First-principles data

PBE predicts that the (11-20) facet of Zr₃MoN₄ (zirconium molybdenum nitride) (space group P-6m2, no. 187) (4.7 Å film) has a density of states within about 0.2 eV of the Fermi level of 0.674 states/eV per atom.

LDA predicts that a neutral Mo vacancy (next to 4 S and 2 Se) in a sheet of WMo2S2Se4 (27-atom cell) (remark: doubtful: the moment doesn't fit the electron count, so bands are partly filled on this k-mesh) has a net spin moment of the cell of 0.633 μB and a largest spin moment on one atom of 0.080 μB.

PBE gives Si substituting for Al in Ag2AlGaTe4 (space group I-4) (1 in 4) a lattice constant a of 6.449 Å, a lattice constant c of 12.21 Å, a mean distance from the doped site to its 4 nearest neighbours of 2.619 Å and a change in volume per atom of 0.522 %.

PBEsol gives the (100) facet of intermetallic ThCo₂Sn₂ (space group P4/nmm, no. 129) (8.8 Å film) a surface energy of 1.15 J/m².

r2SCAN predicts that a two-dimensional (2D) nanosheet of ordered GaTe₀.₅Se₀.₂₅S₀.₂₅ (space group Pm, no. 6) (1 layer) has a computed smallest direct gap of 1.779 eV.

PBEsol gives the (11-20) facet of PdNiSi₄ (palladium nickel silicide) (space group R-3m, no. 166) (5.9 Å film) a work function of 5.04 eV.

PBEsol predicts that Au substituting for Cd in rock-salt CdS (space group Fm-3m) (1 in 16) (remark: doubtful: the moment doesn't fit the electron count, so bands are partly filled on this k-mesh) has a net spin moment of the cell of 0.852 μB and a largest spin moment on one atom of 0.211 μB.

PBE gives ordered Al₀.₅Ga₁.₅SbBi (space group C2, no. 5) a density of 5.872 g/cm³, a mean distance to the nearest neighbour of 2.722 Å, a lattice constant a of 14.15 Å, a lattice constant b of 6.334 Å, a lattice constant c of 6.334 Å and a β of the conventional cell of 116.6 °.

PBEsol gives neutral Va(C) (next to 2 V and 4 Zr) in ZrVC₂ (zirconium vanadium carbide) (space group P4/mmm, no. 123) (under +1.5% of biaxial strain in the (001) plane, 32-atom cell, from the pure elements) a formation energy of 0.37 eV.

r2SCAN gives neutral v(Pd) in intermetallic PdPb₂ (space group I4/mcm, no. 140) (24-atom cell, Pb-rich) a formation energy of -0.01 eV.

RPBE gives intermetallic Ag₆InSn (space group Pmm2, no. 25) a density of states within about 0.4 eV of the Fermi level of 0.307 states/eV per atom.

In experiments on InSe (layered, R3m), the electron affinity is 4.45 eV (few layers). PBE0@PBE gives a sheet of InSe (space group R3m) (1 layer) an electron affinity of 3.76 eV.

MACE-MPA-0 (machine-learned potential) gives the (100) facet of BSbO₄ (space group I-4, no. 82) (4.8 Å film) a surface energy of 0.99 J/m².

r2SCAN predicts that neutral Se(Te) (next to 1 Cd and 3 Hg) in Hg₂CdSeTe₂ (space group P3m1, no. 156) (24-atom cell, from the pure elements) has a formation energy of -0.17 eV.

rev-vdW-DF2 gives a two-dimensional (2D) nanosheet of BN (space group Fmm2, no. 42) (3 layers) a cleavage energy of 0.37 J/m².

LDA gives the (100) surface of TiCoNiSi2 (space group I-4m2) (7.1 Å film) a density of states within about 0.2 eV of the Fermi level of 0.851 states/eV per atom.